Simulation summary

Calculations on Cs2SnCdI6 [P4/m, no. 83] with GGA-PBEsol yield a harmonic mean of the directional hole effective masses of 0.305 m0.
Calculations on YVZr2 [P3m1, no. 156] with r²SCAN yield a magnetization M of 0.55 μ_B/atom.
Calculations on Na4H3F [P4/mmm, no. 123] (under +0.75% shear between [110] and [001]) with SevenNet-l3i5 (machine-learned potential) yield a total energy per atom referenced to zero strain of 0.046 meV/atom and a σ_shear of 0.141 GPa.
Calculations on ordered Nb0.5Ta0.5N [P-6m2, no. 187] with GGA-PBE yield a DOS within ~0.4 eV of EF of 0.190 states/eV per atom.
Calculations on Cs2NaLuCl6 double perovskite [Fm-3m] with GGA-PBEsol yield a mean atomic volume of 29.4 Å³/atom.
Calculations on ordered GaSe0.5S0.5 [R3m, no. 160] with SevenNet-0+D3(BJ) (machine-learned potential) (remark: without LO-TO splitting) yield an ω_max(Γ) of 306 cm^-1. When GaSe0.5S0.5 (alloy, layered hexagonal, P63/mmc) is measured, the highest zone-centre phonon is 340 cm⁻¹ (Raman spectroscopy).
With GGA-PBEsol, we obtain for ordered Ge0.125Si0.875 [Amm2, no. 38] (under uniaxial strain of +1% in the [001] direction) (remark: without LO-TO splitting) an ω_max(Γ) of 498 cm^-1.
With GGA-PBE, we obtain for W3GeSi5 [Cm, no. 8] an a-axis length of 8.568 angstrom, a cell parameter along the b axis of 3.246 angstrom, a unit cell dimension c of 9.747 angstrom, a density ρ of 10.12 g/cm^3, an average nearest-neighbor distance ⟨dNN⟩ of 2.618 angstrom and an interaxial angle β in the conventional cell of 112.3 deg.
Calculations on YHf2TaO8 [I-4] with GGA-PBE yield an electron band mass of 1.89 m0.
Calculations on CdMg4S3Se2 [R3m, no. 160] with DFT-LDA yield a mean atomic volume of 24.1 Å³/atom.
With GGA-PBEsol, we obtain for Hf2ZrMoN4 [P3m1, no. 156] (+1% biaxial strain parallel to (0001)) an a-axis length of 3.071 angstrom, a unit cell dimension c of 11.31 angstrom, a density ρ of 10.79 g/cm^3, an average nearest-neighbor distance ⟨dNN⟩ of 2.243 angstrom, a minimum first-shell coordination distance d_min of Mo of 2.212 angstrom and a longest Mo bond length in the first coordination shell of 2.264 angstrom.
With vdW-DF-cx, we obtain for ScNaF4 [R-3m] (+0.8% uniaxial strain along [0001]) a theoretical direct gap Eg,dir of 6.161 eV.